InCsBr3 [No. 148], Al_In center (site 1 of 2), 1/6 substitution by DFT-r2SCAN => ΔE_sub -0.73 eV
Co5Fe3 [No. 156], Au_Co center (site 1 of 5), Au doping level: 20% by AM05 => density of electronic states g(E) within roughly 0.4 eV on either side of the Fermi level 1.238 states/eV per atom, spin polarisation near the Fermi level -61.85 %, largest on-site spin moment 2.701 Bohr magnetons
Cu2Co8NbTi [No. 8], Pd_Cu center (next to 12 Co, 3 Cu and 1 Nb), 1/6 substitution by SOGGA11 (remark: doubtful: it includes the strain energy of another functional's geometry) => ΔE_sub -0.59 eV
Fe2K2Rb4O5 [No. 8] by r²SCAN+rVV10 => largest on-site spin moment 3.241 Bohr magnetons
NiCo2TiSi2 [No. 11], V_Ni× center, calculated in a cell of 24 atoms by DFT-PBEsol => density of electronic states g(E) within roughly 0.4 eV on either side of the Fermi level 0.651 states/eV per atom
H-type La2Si2O7 [No. 2], In_La center (site 1 of 4), 1/8 substitution by DFT-HSE06 => unit cell dimension a 6.767 Å, unit cell dimension b 6.892 Å, lattice parameter c 12.55 Å, mean dopant-site bond length (CN = 9) 2.608 Å, change in cell volume per atom -0.903 %
Zn4ScLa3 [No. 123], Zr_Sc center, 1/4 substitution by DFT-HSE06 => density of electronic states g(E) within roughly 0.4 eV on either side of the Fermi level 0.809 states/eV per atom
CoSc4 [No. 87] by GAM => density of electronic states g(E) within roughly 0.2 eV on either side of the Fermi level 1.292 states/eV per atom
Co2CsP2 [No. 139], (1 0 0) facet, t_film = 5.5 Å by DFT-HSE06 => work function 3.43 eV
GaIn5P2As4 [No. 156], V_In× center (site 5 of 5), calculated in a cell of 48 atoms by r²SCAN+D3(BJ)-ATM => calculated E_gap (HOMO-LUMO) 0.000 eV
BaZrO3 [I4/mcm] by CHGNet 0.3.0 (machine-learned potential) (remark: doubtful) => elastic stiffness c44 54.52 GPa, isotropic Poisson ratio (VRH) 0.299, polycrystalline longitudinal elastic wave velocity vl 6.434 km/s, shear sound speed (polycrystalline) 3.447 km/s, Debye temperature from elastic constants 460.6 K; vs experiment: BaZrO3 (Pm-3m): Poisson's ratio = 0.237 (polycrystal, 96% dense, 298 K), Debye temperature = 544 K (from elastic constants, ultrasonic pulse echo)
thortveitite-type In2Ge2O7 [No. 12], C_O center (site 2 of 3), C doping level: 4.76% by DFT-r2SCAN (remark: doubtful) => calculated width of the largest electronic gap close to EF 0.958 eV; vs experiment: undoped In2Ge2O7 (C2/m): band gap = 4.43 eV
Ga3AgAu4Ca2 [No. 115], Ga_i× center, 30-atom supercell, referenced to the pure elements by DFT (LDA) (remark: doubtful: it includes the strain energy of another functional's geometry) => energy of formation 0.25 eV
stannite-type SnZnAg2S4 by MACE-MPA-0 (machine-learned potential) => bulk elastic modulus 52 GPa
PuIn [P4/mmm], (101) surface, 10.5 Å film by PBEsol+SOC (remark: doubtful: the cells may be in different spin or electronic states, so their differences needn't come from the stated change) => largest on-site spin moment 5.200 Bohr magnetons, max. abs. orbital moment on a single atom 2.328 Bohr magnetons
Nb2TaSi6 [No. 21] by PET-OMAD-S (machine-learned potential) => V/N 14.4 A^3/atom
NiTaP [No. 62], (0 1 0) facet, t_film = 5.3 Å by DFT-r2SCAN => work function 4.57 eV
Pb4SeTe2S [No. 65] by DFT-r2SCAN => average distance between S and its 6 nearest neighbours 3.121 Å
IrCo2NiGa4 [R-3m], (10-10) surface, 4.7 Å film by HSEsol (remark: doubtful: it includes the strain energy of another functional's geometry) => E_surf 1.72 J m⁻²
BaH5O3Cl [P4/nmm], Y substituting for Ba, 1 in 4 by r²SCAN+D3(BJ) => unit cell dimension a 4.463 Å, lattice parameter c 11.21 Å, mean dopant-site bond length (CN = 4) 2.475 Å, change in cell volume per atom -2.491 %
ZnCd2S2Se [No. 8], V_Cd× center (site 3 of 4), calculated in a cell of 24 atoms by DFT-r2SCAN => average outward displacement of the defect's nearest neighbors -0.205 Å, largest displacement of a host atom 0.248 Å
Zn2Ag2TeO6 [No. 12] by DFT (LDA) => me* 0.48 mₑ
In2Ba3Ge4 [No. 12], (0 0 1) facet, t_film = 17.4 Å by DFT (LDA) => density of electronic states g(E) within roughly 0.2 eV on either side of the Fermi level 0.234 states/eV per atom
Cu2La2O5 [No. 12] by MACE-MPA-0 (machine-learned potential) => V/N 14.3 A^3/atom; vs experiment: Cu2La2O5 (Pbam): volume = 12.52 Å³/atom (296 K, diffraction)
Ni7Pd [No. 166], (11-20) facet, t_film = 5.0 Å by DFT-r2SCAN => magnetic moment per atom 0.77 μB/atom
WTi2VC4 [R-3m], Fe substituting for W, 1 in 4 by r²SCAN-L => density of electronic states g(E) within roughly 0.4 eV on either side of the Fermi level 0.376 states/eV per atom
V2ZnO6 [No. 5], Pd_Zn center, 1/4 substitution by DD-r²SCANH (remark: doubtful: this method may have relaxed the cell to another structure than the given one) => calculated width of the largest electronic gap close to EF 3.365 eV, calculated E_gap (HOMO-LUMO) 3.365 eV; vs experiment: undoped V2ZnO6 (C2/m): band gap = 2.09 eV (powder, diffuse reflectance)
GaInCuAgSe4 [No. 82], Cd_Cu center, 1/4 substitution by DFT-r2SCAN => unit cell dimension a 5.964 Å, lattice parameter c 11.48 Å, mean dopant-site bond length (CN = 4) 2.654 Å, change in cell volume per atom 3.253 %
BiIrS [No. 29], (1 0 0) facet, t_film = 6.1 Å by HISS+SOC => calculated minimum direct energy gap 0.966 eV
Y3GeC [Pm-3m] by DFT-HSE06 => calculated bandgap 0.00 eV
Sn2CuAu [No. 2] by DFT-r2SCAN => unit cell dimension a 4.266 Å, unit cell dimension b 5.267 Å, lattice parameter c 11.28 Å
ordered Hf0.5Zr0.5S2 [No. 15], freestanding sheet, thickness 1 layer by r²SCAN+D3(BJ)+SOC => E_vac − E_VBM 6.67 eV